Computed values

Crystal & Space group & Case & Method & Volume [Å³ per atom] & lab value \\
\hline
Al4P2AsSb & No. 25 & - & GFN1-xTB (tight binding) & 22 & - \\
TiWTa4C6 & No. 12 & +1.2% biaxial strain in the (100) plane & PBE & 11 & - \\
Cu & Fm-3m & - & r2SCAN & 11 & volume 11.81 Å³/atom (diffraction) \\
HgZnSeTe & R3m & - & Stillinger-Weber (force field) & 28 & - \\